First-principles data

C<sub>8</sub>H<sub>8</sub>N<sub>4</sub>O<sub>2</sub> [P2<sub>1</sub>/c], pressurized to 2 GPa by HSE06+D3 → computed E<sub>g</sub> (direct) 5.626 eV
Fe2Co2Pd4As3P [Fmm2], +3.6% shear strain between [010] and [001] by optB86b-vdW → electronic density of states near the Fermi level (within about 0.4 eV) 0.818 states/eV per atom
NbCoSi [P-62m] by r2SCAN meta-GGA → electronic density of states near the Fermi level (within about 0.2 eV) 0.382 states/eV per atom
Pb5STe4 [R-3m] by PET-OMat-S (machine-learned potential) → heat of formation -0.43 eV per atom
Re<sub>3</sub>FePdNi<sub>3</sub> [P4mm], keeping the Co<sub>3</sub>FePdNi<sub>3</sub> lattice by DFT (PBEsol) → electronic density of states near the Fermi level (within about 0.2 eV) 0.869 states/eV per atom, spin polarization around the Fermi energy -6.61 %, highest spin moment of any atom 2.295 Bohr magnetons
strontium tin oxide (SrSnO<sub>3</sub>) [Imma], (100) in-plane biaxial strain of +1% by r2SCAN meta-GGA (remark: doubtful) → directional harmonic mean hole mass ⟨1/m<sub>h</sub>*⟩⁻¹ 1.661 m_0
C<sub>6</sub>H<sub>4</sub>INO [P2<sub>1</sub>] by GAM → average electron effective mass 2.97 m_0
Sc<sub>2</sub>VPO<sub>8</sub> [I-4m2], pressurized to 3 GPa by HSE06 hybrid DFT → a 6.660 angstrom, c-axis length 5.920 angstrom, theoretical density 3.792 g cm⁻³, mean nearest-neighbour distance 1.698 angstrom, minimum first-shell coordination distance d<sub>min</sub> of V 1.684 angstrom, longest V–neighbour distance in the first coordination sphere 1.684 angstrom
ZrNb2Si2C5 [P3m1], P3m1 order with 10% unlike pairs by PET-OMat-S (machine-learned potential) → average volume per atom 13.3 Å^3/atom
WCoPt<sub>2</sub> [I4/mmm], ferromagnetic (110) planes stacked antiferromagnetically by DFT (PBEsol) → theoretical density 18.99 g cm⁻³, mean nearest-neighbour distance 2.666 angstrom
Ca<sub>2</sub>MgRh<sub>2</sub> [Immm] by DFT (PBEsol) → electronic density of states near the Fermi level (within about 0.2 eV) 0.519 states/eV per atom, Voigt–Reuss–Hill shear modulus 29.97 GPa, Young's modulus (Voigt–Reuss–Hill average) 78.57 GPa, Voigt-Reuss-Hill Poisson ratio ν<sub>VRH</sub> 0.311, polycrystalline longitudinal sound velocity 4.695 km/s, S-wave velocity of the polycrystalline material 2.460 km/s
Ba<sub>2</sub>La<sub>2</sub>O<sub>5</sub> [P2<sub>1</sub>/c], (001) in-plane biaxial strain of +1.5% by HSE06 hybrid DFT → computed energy gap 5.29 eV
CaZrN2 [R-3m] by HISS → computed E<sub>g</sub> (direct) 2.742 eV
gamma-Ba<sub>4</sub>Ta<sub>2</sub>O<sub>9</sub> [P6<sub>3</sub>/m] by r2SCAN meta-GGA → softest optical mode frequency at q = 0 (negative if unstable) 37.77 cm⁻¹, orientationally averaged electronic relative permittivity ε<sub>r</sub>,∞ 3.634, direction-averaged n(0) 1.906, optical birefringence (extraordinary minus ordinary) -0.103
Hg<sub>2</sub>TlAlCl<sub>4</sub> [Cm] by r2SCAN meta-GGA → heat of formation -1.19 eV per atom
ordered Ta<sub>0.5</sub>Nb<sub>0.5</sub>Co<sub>2</sub> [P-3m1], P-3m1 ordering, 62% unlike pairs by r2SCAN meta-GGA → electronic density of states near the Fermi level (within about 0.4 eV) 1.200 states/eV per atom, spin polarization around the Fermi energy -16.17 %, highest spin moment of any atom 1.753 Bohr magnetons, total-energy difference E − E(ordered P63mc) 0.382 meV atom⁻¹
ZrSeTe [Immm], pressurized to 4.5 GPa by rVV10 → electronic density of states near the Fermi level (within about 0.2 eV) 0.834 states/eV per atom
W<sub>2</sub>CrS<sub>4</sub>Se<sub>2</sub> [P3m1] by r2SCAN meta-GGA → average electron effective mass 1.48 m_0
Ti3Cu2AgS8 [R-3m] by DFT (PBEsol) → average volume per atom 17.6 Å^3/atom
ordered MgS₀.₂₅Se₀.₂₅Te₀.₅ [P4̄m2, no. 115] by DFT (PBEsol) → elastic stiffness constant C<sub>33</sub> 49.69 GPa, elastic stiffness constant C<sub>44</sub> 18.87 GPa, Voigt-Reuss-Hill Poisson ratio ν<sub>VRH</sub> 0.359, polycrystalline longitudinal sound velocity 4.269 km/s, S-wave velocity of the polycrystalline material 2.002 km/s, θ<sub>D</sub> from the mean sound velocity 219.7 K
tantalum monoarsenide (TaAs) [I4<sub>1</sub>md], ε_[100] = -1%, uniaxial by PET-OMat-S (machine-learned potential) → strain energy E<sub>s</sub> 0.932 meV atom⁻¹, applied uniaxial stress (σ > 0 for tension) -1.737 GPa
barium zinc oxide (BaZnO<sub>2</sub>) [P3<sub>1</sub>21], (10-10) in-plane biaxial strain of -1.6% by DSH → computed energy gap 5.23 eV
ScAgZrSe4 [Imma] by r2SCAN meta-GGA → a 7.923 angstrom, length of lattice vector b 7.962 angstrom, c-axis length 11.24 angstrom, theoretical density 5.247 g cm⁻³, mean nearest-neighbour distance 2.630 angstrom
InTeS [P2<sub>1</sub>/c] by PET-OMAD-S (machine-learned potential) (remark: doubtful: it relaxed to a cell whose proportions differ from the given one's by over 8%) → heat of formation -0.37 eV per atom
TiAl3-type Pd<sub>3</sub>In [I4/mmm], -3% biaxial (001) strain at constant perpendicular cell length by DFT-LDA → electronic density of states near the Fermi level (within about 0.2 eV) 0.481 states/eV per atom, Fermi-surface average of v<sub>F</sub> 5.596 10⁵ m/s
CuTi<sub>4</sub>Al<sub>5</sub> [P4/mmm], +0.75% [001]/[110] shear strain by TASK → electronic density of states near the Fermi level (within about 0.2 eV) 0.590 states/eV per atom
NiIr<sub>7</sub> [I4/mmm] by DFT (PBEsol) → compression modulus 364 GPa
thiocarbamide (CH<sub>4</sub>N<sub>2</sub>S) [P2<sub>1</sub>2<sub>1</sub>2] by r2SCAN+D3(BJ) → average electron effective mass 1.16 m_0
indium pyrosilicate (In<sub>2</sub>Si<sub>2</sub>O<sub>7</sub>) [Fd-3m], (001) in-plane biaxial strain of +1% by HSE06 hybrid DFT → average volume per atom 9.6 Å^3/atom; vs lab value: unstrained In2Si2O7 (C2/m): volume 11.89 Å³/atom (300 K, diffraction)
InSnBi [Cm] by DFT (PBEsol) → heat of formation 0.06 eV per atom
BaSr<sub>3</sub>O<sub>3</sub> [Imm2], (001) in-plane biaxial strain of -1% by r2SCAN meta-GGA → computed energy gap 0.48 eV
C₁₂H₁₆Cl₂AuN₄O₂ [#2], at 8 GPa by r2SCAN+D3(BJ) (remark: doubtful: the average over energy may be far from the value at the Fermi level itself, and can even change the other way) → electronic density of states near the Fermi level (within about 0.4 eV) 0.071 states/eV per atom